DFT results

Calculations on Zr2N2Te(11-20) surface (No. 194) (film thickness 5.5 Å) with HSE06 yield a calculated minimum direct energy gap of 1.417 eV.
Calculations on BaH2TeO2F4(100) surface (No. 31) (film thickness 16.4 Å) with HSE06 yield a calculated minimum direct energy gap of 6.427 eV. As measured, bulk BaH2TeO2F4 (Pmn21) has an optical gap of 5.9 eV.
Calculations on a two-dimensional (2D) nanosheet of ZrBrCl (No. 11) (1L) with HSE03 yield a calculated minimum direct energy gap of 0.955 eV and a hole effective mass mh* harmonically averaged over directions of 0.953 m_0.
With r2SCAN, we obtain for the (11-20) surface of SrMg5P4 (P-3m1) (6.3 Å film) a calculated minimum direct energy gap of 1.374 eV.
With HSE06, we obtain for BaIn2Te4(101) surface (No. 125) (film thickness 8.1 Å) a calculated minimum direct energy gap of 1.937 eV.
With SCAN+rVV10, we obtain for Mg2Cd3Se2Te3 (Imm2) a calculated minimum direct energy gap of 1.365 eV.
With HSE06@PBE, we obtain for Ga6PAs5(010) surface (No. 8) (film thickness 11.9 Å) a calculated minimum direct energy gap of 1.856 eV.
Calculations on Y2HfO5(001) surface (No. 63) (film thickness 10.8 Å) with vdW-DF-C09 yield a calculated minimum direct energy gap of 3.517 eV.